Calculated properties

We ran HSEsol on CuNiLaCa [#38] (-1.5% uniaxial strain along [001]) and found that its volume is 22.7 Å³/atom. When ordered SrNiRuSi₁.₅Ge₀.₅ [#5] (-1.5% biaxial strain in the (001) plane) is calculated with r²SCAN, the volume is 17.3 Å³/atom. When InGa4As5 [R3m] is calculated with GFN1-xTB (tight binding), the volume is 24.3 Å³/atom. When LaAgTe [P4/nmm] (+0.75% uniaxial strain along [100]) is calculated with PET-MAD-S 1.6 (machine-learned potential), the volume is 30.1 Å³/atom. We ran HSE03 on Ga₅N₂PAs₂ [#160] and found that its volume is 17.6 Å³/atom. When ordered Hf₀.₅Zr₀.₅S₂ [#164] (+1.5% biaxial strain in the (0001) plane) is calculated with r²SCAN+D3(BJ), the volume is 23.0 Å³/atom. We ran rVV10 on SnMoO₂ [#12] and found that its volume is 15.1 Å³/atom. We ran r²SCAN on ordered Mg₀.₈Zn₀.₂S₀.₄Se₀.₆ [#44] (+1.5% biaxial strain in the (001) plane) and found that its volume is 24.3 Å³/atom. When IGZO [#160] (-0.75% uniaxial strain along [1-100]) is calculated with PET-OMat-S (machine-learned potential), the volume is 12.1 Å³/atom. We ran PET-MAD-S 1.6 (machine-learned potential) on TiW₂Si₂C₅ [#160] and found that its volume is 11.8 Å³/atom. When Ge3Sn3C2 [Cm] is calculated with BLYP, the volume is 23.0 Å³/atom. We ran r²SCAN on GaAl2N3 [Immm] (-1.6% uniaxial strain along [010]) and found that its volume is 8.6 Å³/atom. We ran r²SCAN on ordered Mg₀.₇₅Zn₀.₂₅O [#12] (+0.75% biaxial strain in the (100) plane) and found that its volume is 9.5 Å³/atom. When PtHf [#51] is calculated with GGA-PBEsol, the volume is 17.7 Å³/atom. Measurements on PtHf (Pm-3m) find a volume of 16.85 Å³/atom (diffraction). When RbCs₂AsF₆ [#225] is calculated with SevenNet-l3i5 (machine-learned potential), the volume is 22.1 Å³/atom. When KHClI [#6] (at 4 GPa) is calculated with PET-OMat-S (machine-learned potential), the volume is 25.7 Å³/atom. When Au₅Sc [#189] is calculated with OFR2, the volume is 17.5 Å³/atom. When ordered Mg₀.₅Hg₀.₅SiAs₁.₅P₀.₅ [#1] is calculated with HSE, the volume is 22.9 Å³/atom. We ran PET-MAD-S 1.6 (machine-learned potential) on half-Heusler PtTiGe [#216] (-1.5% biaxial strain in the (110) plane) and found that its volume is 17.2 Å³/atom. When In₂MgGeN₄ [#121] is calculated with GGA-PBEsol, the volume is 13.6 Å³/atom. When silver tetrachlorogallate [#82] is calculated with vdW-DF (remark: doubtful: it relaxed to a cell whose proportions differ from the given one's by over 8%), the volume is 30.4 Å³/atom. We ran MACE-MPA-0 (machine-learned potential) on AuZn₂Y₂Ca [#107] and found that its volume is 23.6 Å³/atom. We ran r²SCAN+SOC on Zn₃SiGe₂P₆ [#5] and found that its volume is 19.5 Å³/atom. When Al₂AgCuSe₄ [#82] is calculated with r²SCAN, the volume is 23.0 Å³/atom. When AgCu₅O₂ [#8] is calculated with r²SCAN, the volume is 11.7 Å³/atom. We ran GGA-PBEsol on CdHg2Zn2Se5 [R3m] and found that its volume is 26.0 Å³/atom. When CdAlAsSe [R3m] is calculated with r²SCAN, the volume is 25.4 Å³/atom. We ran DFT-LDA on CaAgGaTe3 [Cm] and found that its volume is 33.0 Å³/atom. We ran PET-OMat-S (machine-learned potential) on eta-Mn3N2 [I4/mmm] (-0.8% uniaxial strain along [001]) and found that its volume is 9.7 Å³/atom. We ran GGA-PBEsol on PtTeO₄ [#82] and found that its volume is 15.0 Å³/atom. We ran r²SCAN on Cu₇Pd [#225] and found that its volume is 11.9 Å³/atom. When chlorine [#14] is calculated with optB88-vdW, the volume is 26.0 Å³/atom. Experimentally, Cl (Cmce) has a volume of 29.12 Å³/atom (160 K, diffraction).